Simulation summary

Within GGA-PBEsol, TaVO5 (I4mm, tetragonal) is found to have an E_f of -2.4 eV/atom. Within r²SCAN, As3N5 (Imm2, orthorhombic) (biaxial ε∥ = +1.2%, (100) plane) is found to have a theoretical bandgap of 1.5 eV. Within GGA-PBE, Zn3S2Te (I-4m2, tetragonal) (-4.5% biaxial strain in (001), no Poisson relaxation) is found to have a lowest Γ-point phonon frequency excluding acoustic modes (imaginary reported as negative) of 50.79 1/cm. In experiments on Si3N4 (cubic spinel, Fd-3m) at ambient pressure, the band gap is 4.8 eV (powder, soft X-ray absorption and emission spectroscopy). willemite-II Si3N4 (I-43d, cubic) (at 5 GPa) was studied in HSE06@PBE, where its theoretical smallest direct gap equals 5.752 eV. ordered Ge0.375Si0.625 (P3m1, trigonal) (biaxial ε∥ = -3%, (0001) plane) was studied in MACE-MPA-0 (machine-learned potential), where its E(ε) − E(0) equals 24.24 meV/atom and its mean in-plane normal stress in the tension-positive convention equals -6.223 GPa. Within GGA-PBE, WTiSi2 (Pm, monoclinic) (-0.8% [100] uniaxial strain) is found to have an electronic DOS in a window of about ±0.4 eV centered on the Fermi energy of 0.553 states/eV per atom. NbWS2Se2 (Pm, monoclinic) (-1.5% [010] uniaxial strain) was studied in GFN1-xTB (tight binding), where its electronic DOS in a window of about ±0.4 eV centered on the Fermi energy equals 0.527 states/eV per atom. GeSi5C6 (P3m1, trigonal) (at the lattice parameters of SnSi5C6) was studied in GGA-PBEsol, where its average nearest-neighbor distance equals 1.933 Å and its Ge-site bond length averaged over the 4 nearest neighbours equals 1.983 Å. KYMn2O6 (P-6m2, hexagonal) was studied in GGA-PBE, where its largest local spin magnetic moment μ_spin equals 2.678 μ_B. MgZrRuIn (F-43m, cubic) was studied in GGA-PBEsol, where its E_f equals -0.2 eV/atom. Experimentally, WSSe (alloy, P63/mmc) has an optical gap of 1.77 eV (1 layer, micro-photoluminescence peak). 2H-WSSe was studied in B3PW91, where its theoretical smallest direct gap equals 2.726 eV. ordered WS0.25Se1.75 (P3m1, trigonal) (-3% strain along [11-20], no Poisson relaxation) was studied in MACE-MPA-0+D3(BJ) (machine-learned potential), where its E(ε) − E(0) equals 12.31 meV/atom and its axial stress under uniaxial loading (tensile positive) equals -6.715 GPa.